| compound | symmetry | case | experiment | theory | mean atomic volume [Å^3/atom] |
|---|---|---|---|---|---|
| wurtzite InSb | P63mc | - | InSb (F-43m): volume = 34.12 Å³/atom (diffraction) | DFT-LDA | 33.8 |
| monoclinic lithium gold selenide (LiAuSe2) | No. 15 | - | - | PBE+D4 | 20.3 |
| monoclinic gallium aluminum arsenide (Ga2AlAs3) | No. 8 | - | - | GFN1-xTB (tight binding) | 23.2 |
| hexagonal tantalum niobium nitride (TaNb2N3) | No. 187 | under uniaxial strain of -1% in the [11-20] direction | - | MACE-MPA-0 (machine-learned potential) | 10.9 |
| Janus SSeSn | No. 156 | - | - | PBE+D3(BJ) | 23.9 |
| hexagonal lithium gold phosphide (Li2AuP) | No. 194 | (0001) in-plane biaxial strain of +2.4% | - | PBE+D4 | 15.6 |
| orthorhombic RhCuAl4 intermetallic | No. 65 | - | - | SevenNet-0 (machine-learned potential) | 16.6 |
| cubic NiPt intermetallic | No. 221 | - | - | SevenNet-l3i5 (machine-learned potential) | 13.4 |
| orthorhombic tantalum niobium carbide (TaNb3C4) | No. 65 | (001) in-plane biaxial strain of -1% | - | GGA-PBE | 11.1 |
| cubic titanium germanide (TiGe) | No. 216 | - | - | SevenNet-0 (machine-learned potential) | 24.8 |
| Ni4AgCuSn2 | R-3m | +2.4% uniaxial strain along [1-100] | - | GGA-PBE | 14.2 |
| orthorhombic Fe2Pt3Ni3 intermetallic | No. 65 | under an applied pressure of 20 GPa | - | EAM (force field) | 11.1 |